Computed values

| Formula | Case | Functional | Calculated energy band gap [eV] | measured |
|---|---|---|---|---|
| rock-salt strontium sulphide | under an applied pressure of 2 GPa | HSE06@PBE | 3.41 | SrS (Fm-3m) at ambient pressure: band gap = 4.32 eV (an indirect gap, at an unstated temperature) |